First-principles data

Experiment gives unstrained ZrN (Fm-3m) a volume of 11.99 Å³/atom (diffraction).
Task: estimate the PBE result for rock-salt ZrN [Fm-3m] (+2% uniaxial strain along [111]).
Answer: volume 12.4 Å³ per atom

Task: estimate the PBE result for InCuO [C2/m].
Answer: N(E) within ~0.4 eV of E$_F$ 0.226 states/eV per atom

Task: estimate the PBE+D4+SOC result for Zn$_4$Te$_2$SSe [Amm2].
Answer: calculated smallest valence-to-conduction band gap at the same k-point 0.726 eV

Q: What does PBEsol give for Ga$_2$Al$_4$As$_3$Sb$_3$ [Cm] (-0.75% biaxial strain in the (100) plane)?
A: The E(ε) − E(0) is 0.904 meV per atom and the mean in-plane stress σ$_∥$ (positive = tensile) is -0.716 GPa.

Experiment gives unstrained VCoSi (Pnma) a volume of 12.23 Å³/atom (293 K, diffraction).
Q: What does PBEsol give for VCoSi [Pnma] (-3% biaxial strain in the (001) plane)?
A: The volume is 11.2 Å³ per atom.

Task: estimate the PBE result for Cd$_6$TeS$_3$Se$_2$ [Cm] (+1% biaxial strain in the (001) plane, other dimensions held) (remark: doubtful).
Answer: harmonic mean of the directional hole effective masses 0.244 m_0

Q: What does PBEsol give for Mg3ZnO4 [C2/m] (-3.6% biaxial strain in the (001) plane, other dimensions held)?
A: The E(ε) − E(0) is 35.26 meV per atom and the mean in-plane stress σ$_∥$ (positive = tensile) is -17.79 GPa.

Q: What does optB88-vdW give for W$_2$TaReS$_8$ [P-6m2] (+2% uniaxial strain along [11-20])?
A: The net magnetic moment μ is 0.00 μ_B/atom.

Q: What does WC give for BiSbSe$_3$ [Cc] (+1% biaxial strain in the (100) plane)?
A: The volume is 26.9 Å³ per atom.

Q: What does LDA give for rhombohedral CsGeBr$_3$ [R3m]?
A: The CBM effective mass is 0.08 m_0.

Task: estimate the HSE06 result for BaPbSn$_2$O$_6$ [Amm2] (+0.5% biaxial strain in the (001) plane).
Answer: calculated band gap 2.63 eV

Q: What does HSE06 give for BaSnCSe [R3m] (at 2 GPa)?
A: The calculated band gap is 0.00 eV.

Task: estimate the r2SCAN result for Na$_2$MgSiO$_4$ [C222$_1$] (on the lattice of Na2CdSiO4).
Answer: average nearest-neighbor distance 1.884 Å and mean bond length between the Mg site and its 4 nearest neighbours 1.992 Å

When unstrained InTe (I4/mcm) is measured, the density is 6.29 g/cm³ (298 K).
Task: estimate the PBE+D3(BJ) result for InTe [P6$_3$/mmc] (-1.2% biaxial strain in the (0001) plane).
Answer: lattice parameter a 4.260 Å, c-axis length 17.66 Å, crystallographic density D$_x$ 5.802 g/cc, average nearest-neighbor distance 2.815 Å, minimum first-shell distance around Te 2.848 Å and largest Te–ligand distance in the first coordination shell 2.848 Å

Task: estimate the PBE result for CdPt3 [Pm-3m] (on the lattice of MnPt3).
Answer: average nearest-neighbor distance 2.776 Å and mean bond length between the Cd site and its 12 nearest neighbours 2.776 Å

Q: What does LDA give for Cu$_4$AlVO$_8$ [P2/m] (remark: doubtful: it includes the strain energy of another functional's geometry)?
A: The formation enthalpy is -1.61 eV per atom.

Q: What does rev-vdW-DF2 give for TiPtS$_2$Se$_2$ [P2/m] (remark: doubtful: the gap is so narrow that the bands may be inverted)?
A: The CBM effective mass is 0.33 m_0.

Task: estimate the MACE-MPA-0 (machine-learned potential) result for Pt [Fm-3m].
Answer: Γ-point frequency of the computational cell's topmost phonon branch 179.1 cm⁻¹

Task: estimate the PBEsol result for ScMnNi$_2$P$_2$ [Pmn2$_1$] (+2% biaxial strain in the (001) plane).
Answer: net magnetic moment μ 0.58 μ_B/atom

Task: estimate the TPSS result for PbSb [P-6m2] (on the lattice of PbBi).
Answer: N(E) within ~0.2 eV of E$_F$ 0.601 states/eV per atom and average band velocity magnitude at E$_F$ 10.37 10⁵ m/s

Q: What does LDA give for H$_2$PbNi$_2$As$_2$O$_{10}$ [C2/m] (remark: not the ground state)?
A: The net magnetic moment μ is 0.12 μ_B/atom.

Task: estimate the rev-vdW-DF2 result for Sn$_2$SbNbO$_6$ [Amm2].
Answer: CBM effective mass 0.41 m_0

Q: What does r2SCAN give for cubic SrHfO$_3$ [Pm-3m] (at 4.5 GPa)?
A: The volume is 13.6 Å³ per atom.

Task: estimate the PBE result for SnSiO$_4$ [I-4].
Answer: volume 18.5 Å³ per atom

Task: estimate the HSE06 result for HgCd$_7$S$_6$Se$_2$ [Cm].
Answer: calculated band gap 1.57 eV

Measurements on unstrained SiC (alpha, wurtzite, P63mc) find an electron mass of 0.6 m_e (300 K).
Task: estimate the LDA result for 27R-SiC [R3m] (+2% uniaxial strain along [1-100], other dimensions held).
Answer: CBM effective mass 0.38 m_0

Q: What does PBEsol give for Al4InN5 [R-3m]?
A: The crystallographic density D$_x$ is 5.326 g/cc, the average nearest-neighbor distance is 2.067 Å, the lattice parameter a is 2.946 Å, the c-axis length is 36.44 Å and the mean bond length between the Al site and its 6 nearest neighbours is 2.053 Å.

Task: estimate the r2SCAN result for Si$_3$Ge$_5$ [Cm] (+1.5% biaxial strain in the (001) plane, other dimensions held).
Answer: E(ε) − E(0) 5.587 meV per atom and mean in-plane stress σ$_∥$ (positive = tensile) 2.841 GPa

Task: estimate the r2SCAN result for InGa$_3$Al$_2$As$_6$ [P3m1] (+1% biaxial strain in the (11-20) plane, other dimensions held).
Answer: calculated smallest valence-to-conduction band gap at the same k-point 0.624 eV

Q: What does PET-OMAD-S (machine-learned potential) give for Nb$_2$WMo$_2$ [R-3m] (-3% biaxial strain in the (0001) plane)?
A: The volume is 15.9 Å³ per atom.

Q: What does PBE+U give for SrMn2Ta2O9 [Cmc21]?
A: The lattice parameter a is 24.16 Å, the b-axis lattice constant is 5.597 Å and the c-axis length is 5.512 Å.

As measured, unstrained CdTe (F-43m) has a density of 5.86 g/cm³ (300 K).
Task: estimate the PBE result for cinnabar-phase CdTe (+3% biaxial strain in the (10-10) plane).
Answer: c-axis length 10.75 Å, crystallographic density D$_x$ 6.058 g/cc, average nearest-neighbor distance 2.907 Å, minimum first-shell distance around Te 2.905 Å, largest Te–ligand distance in the first coordination shell 2.942 Å and lattice strain Δd/d$_0$ of the (10-10) planes -2.903 %